## spinel Sc₂ZnSe₄
DFT (PBEsol) results
remark: doubtful: it includes the strain energy of another functional's geometry
enthalpy of formation: -1.39 eV per atom

## γ′-Ni3Al (Pm-3m)
DFT (PBEsol) results
enthalpy of formation: -0.43 eV per atom
experiment: formation enthalpy = -37.5 kcal/mol (L1_2)

## ScTl₃C₃ (P6₃/mmc)
r2SCAN meta-GGA results
enthalpy of formation: 0.97 eV per atom

## ErHfC₄ (Pmmm)
PET-OMat-S (machine-learned potential) results
enthalpy of formation: 0.28 eV per atom

## Y₂GaSn₂Bi (Amm2)
PET-OMAD-S (machine-learned potential) results
enthalpy of formation: -0.58 eV per atom

## Hf₄AlGeC₂ (P6̄m2)
DFT (PBE) results
remark: doubtful: it includes the strain energy of another functional's geometry
enthalpy of formation: -0.77 eV per atom

## WMo₃N₄ (P3m1), ordered P3m1 structure with 12% unlike-atom pairs
DFT (PBEsol) results
remark: doubtful: it includes the strain energy of another functional's geometry
enthalpy of formation: -0.59 eV per atom

## ScGe₂TaO₆ (Amm2)
DFT (PBEsol) results
enthalpy of formation: -2.35 eV per atom

## Rb₂Cu₂Ti₂PN₃ (Fmm2)
DFT (PBEsol) results
enthalpy of formation: -0.62 eV per atom

## Lu2GaScO6 (P-6m2)
DFT (PBEsol) results
remark: doubtful: it includes the strain energy of another functional's geometry
enthalpy of formation: -3.33 eV per atom

## Ge₂SbGaTe₅ (P3m1)
rVV10 results
enthalpy of formation: -0.12 eV per atom

## lithium metathioborate (R3m)
r2SCAN meta-GGA results
remark: doubtful: it includes the strain energy of another functional's geometry
enthalpy of formation: -0.64 eV per atom

## MnFePtNi₉ (P4mm)
SevenNet-0 (machine-learned potential) results
enthalpy of formation: -0.04 eV per atom

## Zr₃Ti₄N₇ (C2/m)
DFT (PBEsol) results
enthalpy of formation: -1.87 eV per atom

## NbReP (Pnma)
LAK results
remark: doubtful: it includes the strain energy of another functional's geometry
enthalpy of formation: -0.59 eV per atom

## NaSb (P6₃/mmc), initialized in the NiAs-type phase
PBE+D3 results
enthalpy of formation: 0.16 eV per atom
experiment: NaSb (P21/c): formation enthalpy = -66.2 kJ/mol (at 298 K)

## AgAuO (Cmme)
r2SCAN meta-GGA results
enthalpy of formation: -0.12 eV per atom

## HfVSe₄ (C2/m)
DFT (PBE) results
remark: doubtful: it includes the strain energy of another functional's geometry
enthalpy of formation: -1.00 eV per atom

## Zn₄S₂SeTe (P3m1), ordered P3m1 structure with 10% unlike-atom pairs
DFT (PBE) results
enthalpy of formation: -0.65 eV per atom

## lead hafnate (I4/m)
DFT (PBEsol) results
enthalpy of formation: -2.58 eV per atom

## Cu2SbCl (P3m1)
PBE+D3(BJ) results
enthalpy of formation: 0.01 eV per atom

## TaWAl₂N₄ (P3m1)
DFT (PBEsol) results
enthalpy of formation: -0.85 eV per atom

## Sr2GeTiO6 (P-3m1)
BLYP results
remark: doubtful: it includes the strain energy of another functional's geometry
enthalpy of formation: -2.55 eV per atom

## HfTiC2 (R-3m)
PW91 results
enthalpy of formation: -0.97 eV per atom

## CoAl₄ (I4/mmm)
PET-OMat-S (machine-learned potential) results
enthalpy of formation: -0.22 eV per atom
experiment: CoAl4 (γ): formation enthalpy = -161 kJ/mol, or -0.334 eV/atom

## Ge₂SbNbO₆ (Amm2)
DFT (PBEsol) results
enthalpy of formation: -1.57 eV per atom

## Ga₅P₄As (I4̄m2)
DFT (PBE) results
enthalpy of formation: -0.40 eV per atom

## Hf₄CN₃ (C2/m), ordered C2/m structure with 38% unlike-atom pairs
DFT (PBEsol) results
enthalpy of formation: -1.78 eV per atom

## Hf2ZrNbO8 (Pmm2)
DFT (PBE) results
enthalpy of formation: -3.13 eV per atom

## Ga3Li (Pm-3m)
PET-OMat-S (machine-learned potential) results
enthalpy of formation: -0.18 eV per atom

## In₂AlBN₄ (Cm)
DFT (PBEsol) results
enthalpy of formation: -0.31 eV per atom

## Mn₂AlP (P2₁)
LAK results
remark: doubtful: it includes the strain energy of another functional's geometry
enthalpy of formation: -0.09 eV per atom